CaMg2P2 [P-3m1] / DFT (r2SCAN) / volume: 21.5 Å³ per atom
CoIrPt8 [P4/m] / DFT (r2SCAN) / density: 20.26 g/cm³ / mean distance to the nearest neighbour: 2.724 Å / lattice constant a: 6.168 Å / lattice constant c: 3.903 Å / mean distance from Co to its 12 nearest neighbours: 2.733 Å / mean distance from Ir to its 12 nearest neighbours: 2.773 Å
HgGaAlTeS2Se [P1] / hybrid DFT (HSE06) (remark: doubtful: it includes the strain energy of another functional's geometry) / energy of mixing from HgGaAlS3Se and HgGaAlTe3Se in the P1 structure: 11.78 meV/atom
FrPtCl6 [R-3m] / DFT (PBEsol) / energy of formation: -0.83 eV per atom
Bi4As2Se3 [P-3m1], -2% uniaxial deformation along [1-100] / rVV10 / lowest optical phonon at the zone centre (negative if imaginary): -27.09 cm⁻¹
Bi3O4I [P4/mmm] / DFT (PBEsol) / lowest optical phonon at the zone centre (negative if imaginary): 56.18 cm⁻¹ / mean electronic relative permittivity: 7.652 / long-wavelength refractive index (mean over directions): 2.766 / birefringence (extraordinary less ordinary index): -0.240
Ga2AlSb2As [Imm2] / hybrid DFT (HSE06) (remark: doubtful) / mean electron mass: 0.07 electron masses
In2S [Cmcm], -4.5% isotropic strain within the (001) plane / SCAN+rVV10 / volume: 22.3 Å³ per atom
CdHgZn2S4 [Cm], under 4 GPa / hybrid DFT (HSE06) / computed band gap: 2.15 eV
Sr2STe [R-3m], same cell size and shape as Ca2STe / DFT (PBEsol) / computed band gap: 0.90 eV
SrNiRuGe2 [I-4m2], -3% isotropic strain within the (001) plane / hybrid DFT (HSE06) (remark: without LO-TO splitting) / top optical phonon: 309 cm⁻¹
Li2PtO3 [C2/m] / DFT (r2SCAN) / computed band gap: 2.41 eV [experiment: band gap = 2.3 eV (UV-visible reflectance)]
Mg5ZnO6 [P-3m1], +1.5% isotropic strain within the (0001) plane / DFT (PBEsol) / volume: 9.6 Å³ per atom
InB4P4Sb [I-4] / DFT (PBEsol) / volume: 14.8 Å³ per atom
SrEuAu2P2 [Imm2], same cell size and shape as SrCaAu2P2 / hybrid DFT (HSE06) / computed band gap: 0.00 eV
Sc4AsP2Te [Cmmm] / DFT (PBEsol) / density of states within about 0.2 eV of the Fermi level: 0.253 states/eV per atom / shear modulus (Hill average): 59.31 GPa / Young's modulus (Hill average): 146.6 GPa / Poisson's ratio (Hill average): 0.236 / longitudinal speed of sound in a polycrystal: 6.110 km/s / transverse speed of sound in a polycrystal: 3.591 km/s
Li2TeI3Br3 [Cm] / optB88-vdW / energy of formation: -1.11 eV per atom
In2NBi [P4/nmm] / DFT (r2SCAN) (remark: without LO-TO splitting) / top optical phonon: 450 cm⁻¹
Ac2SH4 [R-3m] / DFT (PBEsol) / computed smallest direct gap: 2.381 eV
AuBPAs [Pmm2] / PET-OMat-S (machine-learned potential) / bulk modulus: 106 GPa
CsKRbIrH6 [F-43m] / PET-OMAD-S+D3(BJ) (machine-learned potential) / bulk modulus: 29 GPa
LaCuAs2 [R-3m] / TM / density of states within about 0.2 eV of the Fermi level: 0.492 states/eV per atom
La2MgZnN [P4/mmm], under 3 GPa / SevenNet-l3i5 (machine-learned potential) / lowest optical phonon at the zone centre (negative if imaginary): 14.03 cm⁻¹
SrTiF5 [C2/c], under 1.5 GPa / hybrid DFT (HSE06) / net moment: 0.14 μB per atom
YPt5As [P4/mmm] / MACE-MPA-0 (machine-learned potential) / energy of formation: -0.71 eV per atom
BaHfS3 [R-3c] / DFT (PBEsol) (remark: without LO-TO splitting) / top optical phonon: 443 cm⁻¹
Be3HgS4 [Cmmm] / DFT (r2SCAN) / energy of formation: -0.33 eV per atom
BaSrCa2P2O [I4mm], +1% uniaxial deformation along [001] / hybrid DFT (HSE06) (remark: doubtful: two programs disagree under PBEsol) / longest distance from P to its first shell of neighbours: 3.418 Å
Ag2AsS3 [Imm2], under biaxial strain of -4.5% in the (100) plane, other dimensions fixed / hybrid DFT (HSE06) (remark: doubtful: it relaxed to a cell whose proportions differ from the given one's by over 8%) / lowest optical phonon at the zone centre (negative if imaginary): 37.17 cm⁻¹
Nb3Hg [Pm-3n] / SevenNet-0 (machine-learned potential) / longitudinal speed of sound in a polycrystal: 4.713 km/s / transverse speed of sound in a polycrystal: 2.019 km/s / elastic Debye temperature: 255.8 K
TiIrAl3 [P3m1] / optB86b-vdW / volume: 16.9 Å³ per atom
Cd4Be2STe5 [P3m1] / r2SCAN-L / volume: 29.7 Å³ per atom